Computed values

[PBEsol] Nb2Co2GaAs [I-42d]: volume = 15 A^3/atom
[LDA] AgAs2In3S2 [No. 115]: bulk modulus K = 65 GPa
[PBEsol+DMFT] BCFeHf [No. 129] (remark: not the ground state): calculated band gap = 0.0 eV
[HSE06] AgPS [Pnma], at 1 GPa: a-axis lattice constant = 11.96 angstrom, b = 3.510 angstrom, unit-cell edge length c = 5.883 angstrom, theoretical density = 4.597 g cm⁻³, mean nearest-neighbour distance = 2.179 angstrom, shortest center-to-vertex distance in the P coordination polyhedron = 2.055 angstrom
[PET-OMAD-S+D3(BJ) (machine-learned potential)] C4H7BrINS2 [No. 9], at 6 GPa: lowest zone-centre optic mode frequency (negative when imaginary) = 13.73 cm⁻¹
[HISS] Ba2ScBiN6 [P4/mmm], +2.4% uniaxial strain along [110]: calculated band gap = 0.0 eV
[PBEsol+D3] AuBr3ClGa [No. 1] (remark: doubtful: it includes the strain energy of another functional's geometry): formation enthalpy = -0.7 eV per atom
[MGGAC] Se6SnTiZr [No. 156]: calculated minimum direct band gap = 0.644 eV
[LDA+SOC] CaAgBi [P63mc]: volume = 25 A^3/atom
[TPSSh] AsGeSe [No. 52], +1.5% uniaxial strain along [100]: calculated band gap = 2.2 eV
[HSE06] As2In5N2P [No. 160]: near-Fermi-level density of states (DOS, window half-width ≈ 0.2 eV) = 0.067 states/eV per atom
[MS2] Cd3HgS3Se [P4/mmm]: calculated band gap = 0.0 eV
[B1WC] RuO4 [C2/c]: calculated band gap = 3.6 eV
[r2SCAN] NaUO4 [R-3m], +2.4% biaxial strain in the (0001) plane: a-axis lattice constant = 4.074 angstrom, unit-cell edge length c = 17.08 angstrom, theoretical density = 6.595 g cm⁻³, mean nearest-neighbour distance = 2.131 angstrom, shortest center-to-vertex distance in the O coordination polyhedron = 1.840 angstrom, longest O–X distance (X = first-shell neighbor) = 2.358 angstrom [experiment: unstrained NaUO4 (R-3m): a = 3.954, c = 17.66 Å (diffraction)]
[HSE06] γ-CMo: near-Fermi-level density of states (DOS, window half-width ≈ 0.2 eV) = 0.144 states/eV per atom
[PBEsol] CdCo2Fe [No. 123]: formation enthalpy = 0.3 eV per atom
[r2SCAN] Ag2Ni3O8Ta [No. 166]: net magnetization = 0.2 μ_B/atom
[PBEsol+DMFT] S4Sn3Te4Ti [No. 5], -0.75% biaxial strain in the (100) plane: largest screened d-shell local moment in the paramagnetic phase = 0.000 μB, largest instantaneous d-shell moment m_inst = 1.469 μB, mass enhancement m*/m = 1.022
[GLLB-SC] Ag3HfNaTe4 [No. 215]: CBM effective mass = 0.35 m₀
[r2SCAN] Au2P2Sr [No. 139], on the lattice of SrNi2P2: mean nearest-neighbour distance = 2.503 angstrom, average Au-site bond length (4 nearest neighbors) = 2.567 angstrom
[PBEsol] CaFO [No. 12], +3.6% biaxial strain in the (001) plane: average in-plane normal stress (+ tensile, − compressive) = 4.596 GPa
[optPBE-vdW] Co3Mo4Ni3 [No. 156]: near-Fermi-level density of states (DOS, window half-width ≈ 0.2 eV) = 1.094 states/eV per atom, spin polarization near EF = -31.97 %, largest local magnetic moment (spin contribution) = 1.684 μB
[r2SCAN] Mg3S2Sn2Te3 [No. 160]: formation enthalpy = -0.8 eV per atom
[DSH] AsS2 [C2/m], -1% uniaxial strain along [010]: calculated band gap = 1.6 eV